Calculated properties

We ran r²SCAN on ordered LiAgSe0.5S0.5 (Pm) (remark: doubtful) and found that its total (electronic + ionic) dielectric constant is 11.9.
We ran HSE on Cs2SrCdCl6 (Fm-3m) and found that its conduction-band effective mass is 0.40 m_0.
We ran LDA on V2Ru (P4/mmm) and found that its E_f is -0.27 eV per atom.
We ran GGA-PBEsol on TaNb2W3 (P4/mmm) and found that its E_f is -0.06 eV per atom.
We ran GGA-PBEsol on Cu2ZnSnSe3Te (Cm) (remark: without LO-TO splitting) and found that its highest Γ-point phonon frequency is 216 cm^-1.
When VAu4 (I4/m) is calculated with BEEF-vdW (remark: not the ground state), the volume per atom is 17.9 Å3/atom.
We ran r²SCAN on Zr3NbV4Ge4 (I4mm) (remark: without LO-TO splitting) and found that its highest Γ-point phonon frequency is 318 cm^-1.
We ran PET-OMat-S (machine-learned potential) on InGaAlAs3 (P3m1) and found that its arithmetic mean of the Voigt and Reuss shear moduli is 32.63 GPa, its aggregate Young's modulus Y (VRH) is 82.11 GPa, its elastic constant C11 is 104.0 GPa, its elastic constant C12 is 34.94 GPa, its elastic constant C13 is 28.26 GPa and its elastic constant C33 is 118.5 GPa.
We ran PET-OMat-S+D3(BJ) (machine-learned potential) on bismuthinite (Bi2S3) (Pnma) (+2.4% shear strain between [010] and [100]) and found that its E_strain is 0.951 meV/atom and its shear stress τ is 0.452 GPa.
We ran rigid-ion Morse (force field) on dicalcium stannate (Pbam) (3 GPa) and found that its volume per atom is 12.9 Å3/atom. Experimentally, Ca2SnO4 (Pbam) at ambient pressure has a volume of 13.02 Å³/atom (diffraction).
We ran GGA-PBEsol on Pd3PtGeSi3 (P4mm) and found that its density of states N(E) averaged over approximately E_F ± 0.2 eV is 0.352 states/eV per atom.
When Na2LaBiS4 (P2/m) is calculated with r²SCAN, the theoretical energy gap is 2.21 eV.